Calculated properties

Within r²SCAN, AlBPSb (No. 156) (under biaxial strain of +2% in the (0001) plane, other dimensions fixed) is found to have a strain energy E$_{s}$ of 11.01 meV/atom and a ⟨σ$_{∥}$⟩ (tension positive) of 4.357 GPa.
Within HISS, TiVAl2 (I4/mmm) is found to have an atomic volume of 14.9 A^3/atom.
In$_{5}$Cu (No. 164) was studied in r²SCAN, where its ΔH$_{f}$ equals 0.06 eV per atom.
Rb$_{2}$NaInCl$_{6}$ (No. 225) was studied in PBEsol, where its atomic volume equals 27.9 A^3/atom.
ZnY$_{3}$N (No. 47) (lattice parameters set to MgY$_{3}$N values) was studied in PET-OMat-S (machine-learned potential) (remark: without LO-TO splitting), where its ω$_{max}$(Γ) equals 346 cm⁻¹.
Within r²SCAN, TaNiCuSi$_{2}$ (No. 119) is found to have a calculated energy band gap of 0.00 eV.
CuAg3 (P-6m2) was studied in MS-PBEl, where its atomic volume equals 15.9 A^3/atom.
Within r²SCAN, ZrTa$_{3}$O$_{6}$ (No. 148) is found to have a m$_{e}$* of 2.61 m_e.
Within r2SCAN+SOC, Sn4SSe2Te (C2/m) (remark: doubtful: it includes the strain energy of another functional's geometry) is found to have a ΔH$_{f}$ of -0.34 eV per atom.
SrCaSn$_{2}$TeS$_{3}$ (No. 6) was studied in r²SCAN (remark: doubtful: the cells may differ in a second way, such as a distortion that only some of them made, so their differences needn't come from the stated change), where its direction-averaged optical dielectric constant equals 7.197.
Within r²SCAN, MgPbSn$_{4}$Se$_{6}$ (No. 10) is found to have a cell length a of 7.374 angstrom, a b of 4.224 angstrom, a unit cell dimension c of 10.30 angstrom, a calculated density of 6.106 g/cm^3, a mean distance to the closest neighbouring atom of 2.898 angstrom and an angle β between the conventional lattice vectors a and c of 90.39 °.
Within PET-OMAD-S (machine-learned potential), TaWN$_{2}$ (No. 36) is found to have a ΔH$_{f}$ of -0.87 eV per atom.
Within r²SCAN, Ba2Mg2Te3Se (Pm) is found to have a ΔH$_{f}$ of -1.52 eV per atom.
RaAlInTe$_{4}$ (No. 23) (-2.4% [100] uniaxial strain) was studied in PET-MAD-S 1.6 (machine-learned potential) (remark: without LO-TO splitting), where its ω$_{max}$(Γ) equals 304 cm⁻¹.
Li3Cl2At (Imm2) (+2.4% biaxial strain in the (001) plane) was studied in HISS, where its calculated direct gap E$_{g}$,dir equals 4.742 eV.
Within r²SCAN, Mo$_{3}$GeSi$_{2}$ (No. 123) (lattice parameters set to Ru$_{3}$GeSi$_{2}$ values) is found to have a mean distance to the closest neighbouring atom of 2.541 angstrom and an average first-shell bond length around the Mo site of 2.687 angstrom.
Within PBEsol, AgB (No. 166) (remark: doubtful) is found to have a Fermi-surface average of v$_{F}$ of 7.595 10⁵ m/s.
TiO2-II (Pbcn) was studied in BLYP+U, where its calculated energy band gap equals 3.14 eV. Measurements on TiO2 (Pbcn) find a band gap of 3.18 eV (powder, nanostructure, valence-loss EELS and UV-VIS diffuse reflectance).
Within r²SCAN, orthorhombic barium disilicide (remark: doubtful) is found to have a static dielectric constant κ of 17.3.
Within SevenNet-0 (machine-learned potential), Cu$_{6}$Ag$_{2}$Ge (No. 44) is found to have a ΔH$_{f}$ of 0.06 eV per atom.
Within MACE-MPA-0 (machine-learned potential), MnRh$_{2}$Ga (No. 225) (+1.5% [001] uniaxial strain) is found to have a lowest q = 0 optical phonon frequency ν$_{opt}$ (minus sign if imaginary) of 177.1 cm⁻¹.
Within TPSS, RuCu$_{2}$Ag (No. 216) is found to have a net magnetization of 0.38 μB/atom.
Within HSE06, SnPb$_{3}$Se$_{2}$Te$_{2}$ (No. 42) is found to have a m$_{e}$* of 0.18 m_e.
Ge4SSeTe2 (R3m) (-1.5% biaxial strain in the (0001) plane) was studied in rev-vdW-DF2, where its atomic volume equals 25.2 A^3/atom.
Within mTASK, Sc$_{2}$InYN$_{4}$ (No. 160) (remark: doubtful) is found to have an orientationally averaged effective hole mass (harmonic average) of 0.419 m_e.
PtNiSi$_{4}$ (No. 166) was studied in r²SCAN (remark: without LO-TO splitting), where its ω$_{max}$(Γ) equals 378 cm⁻¹.
Within WC, NiCuIn (No. 216) (lattice parameters set to NiAuIn values) is found to have a density of states within about 0.2 eV of the Fermi energy of 0.555 states/eV per atom, a Fermi-surface average of v$_{F}$ of 6.720 10⁵ m/s and a maximum site-projected spin moment of 0.000 μB.
Pb$_{3}$WO$_{6}$ (No. 12) was studied in r2SCAN+rVV10, where its atomic volume equals 15.1 A^3/atom.
Within OFR2, MnCrB$_{2}$ (No. 38) is found to have a net magnetization of 0.53 μB/atom.
Within r²SCAN, Ga7AlN8 (P3m1) (remark: without LO-TO splitting) is found to have an ω$_{max}$(Γ) of 804 cm⁻¹.
Within vdW-DF-C09, Si$_{2}$S (No. 63) (under an applied pressure of 2 GPa) is found to have an atomic volume of 20.1 A^3/atom.
Within optB88-vdW, Zr3C2N (I4/mmm) is found to have a density of states within about 0.2 eV of the Fermi energy of 0.231 states/eV per atom.